Simulation summary

Calculations on the (111) surface of diamond-cubic Ge (Fd-3m) (16.6 Å film, hydrogen-capped) with LDA yield a calculated energy band gap of 0.47 eV.
With LDA, we obtain for ordered Ta0.5Nb0.5N (P-6, #174) a calculated energy band gap of 0.00 eV.
With PW91, we obtain for the (10-10) surface of PdSe (P63/mmc) (6.6 Å film) a calculated energy band gap of 0.00 eV. When PdSe (B34, P42/m) is measured, the band gap is 0.2 eV (polycrystal, thermal gap, n-type).
With HSE06+D3(BJ), we obtain for a nanosheet of BiSbBr6 (C2, #5) (2 layers) a calculated energy band gap of 3.15 eV.
With HSE06, we obtain for a (11-20)-oriented surface of magnesium germanium nitride (MgGeN2) (P3m1, #156) (9.6 Å film) a calculated energy band gap of 1.97 eV. Experimentally, MgGeN2 (Pna21) has a band gap of 4.28 eV (film, optical transmittance).
Calculations on the cubic boron nitride (110) surface (5.1 Å film) with HSE03 yield a calculated energy band gap of 3.73 eV. As measured, bulk BN (zincblende, F-43m) has a band gap of 6.17 eV.
Calculations on the (001) surface of rutile GeO2 (P42/mnm) (8.7 Å film) with PBE+rVV10L yield a calculated energy band gap of 0.63 eV. When bulk GeO2 (rutile, P42/mnm) is measured, the band gap is 4.68 eV (10 K, optical absorption).
With HSE06@PBE, we obtain for the (111) surface of SnF2 (Fm-3m) (16.7 Å film) a calculated energy band gap of 4.17 eV.
Calculations on a sheet of 2H-SnS2 (P-3m1) (3 layers) with LDA (VWN) yield a calculated energy band gap of 1.31 eV. Measurements on SnS2 (P-3m1) find a band gap of 2.27 eV (monolayer).
Calculations on the wurtzite aluminum arsenide (10-10) surface (P63mc, #186) (3.4 Å film) with LDA yield a calculated energy band gap of 2.41 eV. As measured, bulk AlAs (cubic, F-43m) has a band gap of 2.16 eV (indirect).
With HSE06@PBE, we obtain for a sheet of Cd2AsPSe6 (R3) (1 layer) a calculated energy band gap of 1.90 eV.
With HSE06@PBE, we obtain for a (10-10)-oriented surface of gallium nitride (GaN) (8.3 Å film) a calculated energy band gap of 2.83 eV. Measurements on bulk GaN (wurtzite, P63mc) find a band gap of 3.4 eV (at Γ).
With PBEsol, we obtain for the Bi2Tl (11-20) surface (P6/mmm, #191) (14.4 Å film) a calculated energy band gap of 0.00 eV. In experiments on bulk Bi2Tl (P6/mmm), the band gap is 0 eV (a metal, no gap).
Calculations on the (101) surface of ThCr2Si2-type BaRh2As2 (I4/mmm) (3.8 Å film) with PBEsol yield a calculated energy band gap of 0.00 eV.
Calculations on HgCd5SeTe5 (P1, #1) with HSE06 yield a calculated energy band gap of 1.15 eV.
Calculations on the (100) surface of TiWO4 (P-421m) (9.6 Å film) with PBEsol yield a calculated energy band gap of 0.00 eV.